Simulation summary

Compound	Symmetry	System	Method	Remark	Result	expt.
SnHg2TeSSe	P21, monoclinic	-	HSE	-	theoretical E_g^dir 1.966 eV	-
CsInTe2	C2	-	LDA	doubtful: it includes the strain energy of another functional's geometry	ΔE_f -0.6 eV atom⁻¹	-
Pt2Mo-type VNi2	Immm, orthorhombic	-2.4% (001) biaxial strain	GGA-PBEsol	-	frequency of the lowest Γ-point optical mode (negative values denote imaginary frequencies) 207.1 cm⁻¹	-
MnB2	Cmmm, orthorhombic	-	HSE	not the ground state; doubtful: it relaxed to a cell whose proportions differ from the given one's by over 8%	volume per atom 9 Å3/atom	MnB2 (P6/mmm): volume 7.92 Å³/atom (diffraction)
Zr5Si	R32	on the lattice of Ti5Si	r²SCAN	-	average nearest-neighbor distance ⟨d_NN⟩ 2.716 Å; average first-shell bond length around the Zr site 2.813 Å	-
CsLi2F3	I4/mmm, tetragonal	-	HSE	-	volume per atom 14 Å3/atom	-
CsAuF6	R-3m, rhombohedral	+1% (0001) biaxial strain	HSE	-	a-axis lattice constant 8.265 Å; c 8.156 Å; density 4.583 g/cm³; average nearest-neighbor distance ⟨d_NN⟩ 2.065 Å; d_min(Au–first shell) 1.896 Å; first-shell Au bond distance (max.) 1.896 Å	-
In2Al3AsP4	R3m, rhombohedral	-	HSE	-	theoretical energy band gap 2.0 eV	-
MnAu2Ga	Fm-3m, cubic	lattice parameters set to MnCu2Ga values	HSEsol	without LO-TO splitting	highest Γ-point phonon frequency 277 cm⁻¹	-
Cd2Zn3SSe4	R3m, rhombohedral	-4.5% (11-20) biaxial strain	WC	-	theoretical energy band gap 0.6 eV	-
Ta2WNbP4	P-6m2, hexagonal	-	PBEsol+DMFT	-	maximum long-time d-shell magnetic moment in the paramagnetic phase 0.000 μ_B; maximum instantaneous local moment of a d shell 1.713 μ_B; quasiparticle mass enhancement 1.020	-
SrZn5	P6/mmm, hexagonal	-	LDA (VWN)	doubtful	average DOS within approximately ±0.2 eV of the Fermi level 0.361 states/eV per atom	-
Hf2VAu	P4/mmm, tetragonal	-	GGA-PBEsol	-	θ_D from elastic constants 209.9 K	-
HfMnAu4	C2/m	+4.5% shear strain between [010] and [100]	HISS	-	magnetic moment per atom 0.8 μB/atom	-
c-BAs	-	-	GGA-PBEsol	-	volume per atom 14 Å3/atom	volume 13.63 Å³/atom (diffraction)
KHClI	Pm, monoclinic	-	r²SCAN	-	volume per atom 37 Å3/atom	-
Sr2TlInBr5Cl	P1, triclinic	-	r²SCAN	without LO-TO splitting	highest Γ-point phonon frequency 209 cm⁻¹	-
Pd3Zn	Pm-3m, cubic	-0.75% (001) biaxial strain	r²SCAN	-	frequency of the lowest Γ-point optical mode (negative values denote imaginary frequencies) 132.0 cm⁻¹	-
Y2HfAs3	P-3m1, trigonal	-	BEEF-vdW	-	out-of-plane (c-axis) ρλ product 41.18 10⁻¹⁶ Ω m²	-
Co2MnAl	P4/mmm	-	optB88-vdW	-	ΔE_f -0.3 eV atom⁻¹	Co2MnAl (alloy, Pm-3m): formation enthalpy -110.4 kJ/mol, or -0.2861 eV/atom (298 K, high-temperature direct synthesis calorimetry)
Ba2Au3Pb	Pmm2, orthorhombic	lattice parameters set to Ba2Au3Ge values	HSE	-	average DOS within approximately ±0.2 eV of the Fermi level 0.406 states/eV per atom	-
Hf2Zr2O	P-3m1	-	SevenNet-l3i5 (machine-learned potential)	doubtful: the cell is unstable against strain in DFT	elastic modulus C44 35.15 GPa; Poisson's ratio (Hill) 0.384; polycrystalline longitudinal sound velocity 4.427 km s⁻¹; shear sound speed (polycrystalline) 1.922 km s⁻¹; θ_D from elastic constants 247.1 K	-
InAgSeTe	R-3m, rhombohedral	-	HSE	-	ΔE_f -0.3 eV atom⁻¹	-
Be3ZnSe4	P-43m	-	PET-OMat-S (machine-learned potential)	without LO-TO splitting	highest Γ-point phonon frequency 544 cm⁻¹	-